First-principles data

Within r²SCAN, the (110) surface of hafnium niobium carbide HfNbC2 [P4/mmm] (4.5 Å film) is found to have a theoretical band gap Eg of 0.00 eV. Within PBE, the (11-20) surface of Zn5SSe4 [R3m] (4.0 Å film) is found to have a theoretical band gap Eg of 2.48 eV. Experiment gives ZnS0.2Se0.8 (P63mc) a band gap of 2.84 eV (nanostructure, UV-vis absorption edge). NaH4AsO5 [P2_1/m] was studied in PBEsol, where its theoretical band gap Eg equals 3.88 eV. Within LDA, a sheet of InTe [P63/mmc] (2 layers) is found to have a theoretical band gap Eg of 0.87 eV. In experiments on InTe (P63/mmc), the band gap is 2.1 eV (film, 1 layer, scanning tunnelling spectroscopy).